CoCu (P-6m2), uniaxial strain ∥ [11-20]: +1.6% by PET-OMat-S (machine-learned potential) -> volume 11.4 Å3/atom
O3SbSc (R3m) by DFT-PBEsol -> volume 14.5 Å3/atom
Cu4Ni (C2/m), +0.5% (100) biaxial strain by PET-MAD-S 1.6 (machine-learned potential) -> volume 11.3 Å3/atom
ordered Al2P0.5Sb0.5Bi (Pmm2) by DFT-PBEsol -> volume 28.0 Å3/atom
AlSb (Cmcm) by r²SCAN+D3(BJ)+SOC -> volume 24.0 Å3/atom; vs experiment: AlSb (F-43m): volume = 28.86 Å³/atom (diffraction)
Cr2Se3 (R-3), uniaxial strain ∥ [0001]: +1.5% by SevenNet-0 (machine-learned potential) -> volume 20.6 Å3/atom; vs experiment: unstrained Cr2Se3 (R-3): volume = 19.49 Å³/atom (diffraction)
Ba3MnV2O9 (P63/mmc) by PBE+U -> volume 13.8 Å3/atom
Zr4Co7Ge6 (Im-3m), -0.5% uniaxial strain along [001] by DFT-r2SCAN -> volume 14.1 Å3/atom
Se5Te (C2), +1.5% (010) biaxial strain by DFT-PBEsol -> volume 25.8 Å3/atom
ordered Ti0.5Hf0.5O2 (Cmmm) by AM05 -> volume 11.5 Å3/atom
W2Mo2SSe7 (P3m1), -1.5% biaxial strain in the (0001) plane by PBE+D3(BJ) -> volume 19.0 Å3/atom
ordered Mg0.5Cd0.5Se (R3m) by DFT (LDA) -> volume 26.1 Å3/atom